First-principles data

At the MACE-MPA-0+D3(BJ) (machine-learned potential) level, KRb3Zn2Se4 (Cm) shows a V/N of 31 Å³/atom.
At the LDA level, Li₃CdRh₂ (Cmmm) shows a V/N of 14 Å³/atom.
According to r2SCAN+D3(BJ), Sc₂Se₃ (R3̄) has a V/N of 24 Å³/atom.
According to HSE06, InB3P2Sb2 (P-4m2) has a V/N of 18 Å³/atom.
Experiment gives unstrained CoPt (P4/mmm) a volume of 13.34 Å³/atom (diffraction). According to PBEsol, L10 CoPt (P4/mmm) (+1.2% uniaxial strain along [110]) has a V/N of 13 Å³/atom.
At the rVV10 level, B2 SrTe shows a V/N of 34 Å³/atom.
According to r2SCAN+D3(BJ)-ATM, In₂MgO₄ (Imma) has a V/N of 12 Å³/atom.
According to PBEsol, ordered MgS₀.₅Te₀.₅ (P3m1) has a V/N of 28 Å³/atom.
According to PET-OMat-S (machine-learned potential), GaB₃P₃Sb (Cm) has a V/N of 15 Å³/atom.
According to HSE06, Re₈Mo (I4/mmm) has a V/N of 15 Å³/atom.
At the BEEF-vdW level, Ba₃P₂ (P3̄m1) shows a V/N of 36 Å³/atom.
According to LDA, PbSnCd₂Ge₂P₂As₂ (P1) has a V/N of 23 Å³/atom.